HSEsol predicts that K3Ag3As2 in R-3m has a volume of 27.2 Å³/atom. In the lab, it shows a volume of 27.64 Å³/atom (diffraction).

r2SCAN predicts that Li3NiH6 in R-3m has a contribution of hydrogen s orbitals to the density of states at the Fermi level of 0.080 per eV per atom of any kind.

r2SCAN predicts that SrAlGeH in P3m1 has an electronic part of the relative permittivity at the r²SCAN level of 11.38.

HSE06 predicts that TmBS3 in P63/m has a ρ of 4.16 g cm⁻³ and an energy relative to the most stable decomposition products of 132 meV per atom.

r2SCAN+rVV10 gives GdCu2Ge2 in I4/mmm a maximum on-site magnetic moment of 7.09 μ_B, a saturation magnetisation μ_0M_s of 0.00 T, an absolute spin polarisation at the Fermi level of 0.0 % and an energy gain of the FM state over the most stable alternative spin configuration of -5 meV per magnetic atom.

r2SCAN gives K2CoMnF6 in Fm-3m an enthalpy of formation of -2.81 eV atom⁻¹.

PBEsol gives TiBe2 in Fd-3m an enthalpy of formation of -0.19 eV atom⁻¹.

HSE06 gives ZrSnCl6 in R-3 a computed direct gap E_g^dir of 3.26 eV.

PBEsol, quasi-harmonic to first order predicts that TiSnS3 in Pnma has a direction-averaged linear CTE at room temperature from PBEsol of 17.3 ×10⁻⁶ K⁻¹, a mean linear CTE (300–1000 K, PBEsol) of 17.4 ×10⁻⁶ K⁻¹, a thermodynamic Gruneisen parameter γ_th from PBEsol at room temperature of 0.93 and a PBEsol thermal pressure coefficient at room temperature of 1.73 MPa/K.

the RPA on formation and cohesion (on PBE's orbitals) predicts that zirconium nitride chloride in R-3m has a formation energy in the random phase approximation of -1.95 eV atom⁻¹ and an atomisation energy per atom within the random phase approximation (RPA) of 5.87 eV atom⁻¹.

r2SCAN predicts that BaTiO3 in Cmc21 has a ρ of 5.66 g cm⁻³, an energy relative to the most stable decomposition products of 30 meV per atom and a cohesive energy E_c of 6.43 eV atom⁻¹. Experimentally, BaTiO3 (phase not stated) has a density of 6.02 g/cm³ (with 0.45 wt% Fe2O3).

r2SCAN gives TbPt3Ge4 in R-3m an enthalpy of formation of -0.65 eV atom⁻¹.